HSE06 run on Hg4ZnSe2Te3(1 0 0) surface in Imm2, 6.6 Å thick layer finished: computed minimum direct energy gap = 1.326 eV
HSE06 run on CsLi2BaBr5 in P4/mmm, La substituting for Ba, 1 in 4 finished: computed largest spacing between adjacent energy levels near the Fermi level = 4.383 eV, computed HOMO-LUMO energy gap ΔEHL = 0.606 eV, cell spin magnetic moment = 1 μB, maximum local spin moment = 0.492 μB
r2SCAN run on CrPd6Ga in P4/mmm, substitutional cobalt on the palladium site (next to 4 Cr and 8 Pd), on 1 of 24 sublattice sites finished: D(E) averaged from about 0.4 eV below to about 0.4 eV above EF = 0.841 states/eV per atom, near-EF spin polarization = 33.65 %, cell spin magnetic moment = 14.89 μB, maximum local spin moment = 3.248 μB
HSE06 run on CaAuAl(1 0 0) surface in P4/nmm, 19.3 Å thick layer finished: D(E) averaged from about 0.2 eV below to about 0.2 eV above EF = 0.390 states/eV per atom
PBEsol run on Zr4AgZn in P4/mmm, neutral zirconium vacancy (13-fold site), 24-atom host supercell finished: D(E) averaged from about 0.4 eV below to about 0.4 eV above EF = 0.809 states/eV per atom
HSE06 run on AlGa4Sb3Se3 in Pmm2 finished: computed electronic band gap = 1.08 eV
PBEsol run on Sc5Al3 in P4/mmm (remark: without LO-TO splitting) finished: highest Γ-point phonon frequency = 289 cm⁻¹
DD-r2SCANH run on MgCrGaS4 in Imma, neutral Ga-on-Cr antisite, 28-atom cell finished: computed largest spacing between adjacent energy levels near the Fermi level = 2.168 eV, computed HOMO-LUMO energy gap ΔEHL = 2.168 eV, cell spin magnetic moment = 9 μB, maximum local spin moment = 2.951 μB
PBEsol run on Ta3NbN4O4 in C2 finished: ε(0) = 37.7
r2SCAN run on HfTi7N4(0 1 0) surface in Imm2, 3.5 Å thick layer finished: workfunction = 3.74 eV
PBEsol+DMFT run on LiFeSiO4 in Pc finished: largest local d moment surviving at long times in the paramagnet = 4.705 μB, max. d-shell μ_inst = 4.732 μB
HSE06 run on Nb4AuZnC2 in P-6m2, neutral antisite zinc on the gold sublattice, 32-atom host supercell finished: D(E) averaged from about 0.4 eV below to about 0.4 eV above EF = 0.371 states/eV per atom
HSE12s run on NbRh8 in I4/mmm finished: D(E) averaged from about 0.2 eV below to about 0.2 eV above EF = 0.690 states/eV per atom
AM05 run on Zr3Ta2C5(1 0 0) surface in C2/m, 9.3 Å thick layer (remark: doubtful: it includes the strain energy of another functional's geometry) finished: specific surface energy = 4.39 J/m²
r2SCAN0 run on rhombohedral bismuth ferrite in R3c finished: computed largest spacing between adjacent energy levels near the Fermi level = 4.676 eV, computed HOMO-LUMO energy gap ΔEHL = 4.676 eV, maximum local spin moment = 4.156 μB; vs expt.: ordered moment 3.9 μB (for Fe, give or take 0.2, including the spin that spreads onto neighbouring oxygen, at 5 K, by inelastic neutron scattering, on a single crystal)
LDA run on V3Cr5 in Im-3m, Co substituting for Cr (next to 8 Cr), 1 in 20 finished: D(E) averaged from about 0.4 eV below to about 0.4 eV above EF = 0.806 states/eV per atom
HSE06 run on Li3NpO4 in Fmmm (remark: doubtful: the run may have ended in a false, metastable or unconverged electronic or spin state) finished: computed largest spacing between adjacent energy levels near the Fermi level = 1.270 eV, computed HOMO-LUMO energy gap ΔEHL = 0.000 eV
vdW-DF3-opt1 run on SnGeC5Si in I-4 (remark: doubtful: it includes the strain energy of another functional's geometry) finished: ΔHf = 0.66 eV atom⁻¹
r2SCAN+rVV10 run on perovskite InCrO3(1 0 0) surface, 5.4 Å thick layer (remark: not the ground state) finished: electron affinity = 4.72 eV
BEEF-vdW run on Zr6ZnSb2(10-10) surface in P-62m, 6.6 Å thick layer finished: workfunction = 3.86 eV
PBEsol run on Hf3CuZn8 in Cm, neutral zinc vacancy (site 1 of 4), 36-site supercell, all Δμ = 0 relative to the elemental phases (remark: doubtful: it relaxed to a cell whose proportions differ from the given one's by over 8%) finished: formation energy = 0.71 eV
LDA run on NaHCN2 in Pbcm finished: computed largest spacing between adjacent energy levels near the Fermi level = 3.885 eV, computed HOMO-LUMO energy gap ΔEHL = 3.885 eV
HSE06 run on PtAg2Cu3 in Pmmm, substitutional cadmium on the silver site, on 1 of 12 sublattice sites finished: substitution energy = -0.63 eV
r2SCAN run on Ba4AgP in P2/m finished: V/N = 51.1 Å3/atom